crystal & symmetry & system & functional & remark & static dielectric constant & experiment \\
\hline
chalcopyrite magnesium silicon nitride & - & under biaxial strain of +2.4% in the (001) plane & PBEsol & - & 9.7 & unstrained MgSiN2 (Pna21): static permittivity 10 (powder) \\
Ba2AuO2F & R-3m & - & PBEsol & - & 14.1 & - \\
B$_2$PAs & P3m1, no. 156 & under biaxial strain of +2.4% in the (0001) plane & PBEsol & - & 9.6 & - \\
Ag3VTe4 & P-43m & - & PBEsol & doubtful & 10.6 & - \\
SrCuSCl & P4/nmm, no. 129 & - & PBEsol & doubtful & 24.0 & - \\
Cs$_2$UO$_2$Cl$_4$ (cesium uranyl tetrachloride) & C2/m, no. 12 & under biaxial strain of +2.25% in the (001) plane & PBEsol & - & 7.4 & - \\
ScGaWO$_6$ & P$\bar{3}$1c, no. 163 & - & PBEsol & - & 47.1 & - \\
Ca$_2$ZnO$_3$ & P$\bar{3}$m1, no. 164 & - & PBEsol & - & 21.8 & - \\
PbSb$_2$O$_6$ (lead metaantimonate) & P$\bar{3}$1m, no. 162 & +1.5% axial strain in the [1$\bar{1}$00] direction & PBEsol & - & 16.4 & - \\
Mg$_2$Ge$_2$P$_3$As & C2, no. 5 & - & PBEsol & doubtful & 12.7 & - \\
GaBN$_2$ & P3m1, no. 156 & (0001)-plane biaxial strain: +2%, cell clamped out of plane & PBEsol & - & 11.5 & - \\
RbLuO$_2$ & R$\bar{3}$m, no. 166 & - & PBEsol & - & 15.5 & - \\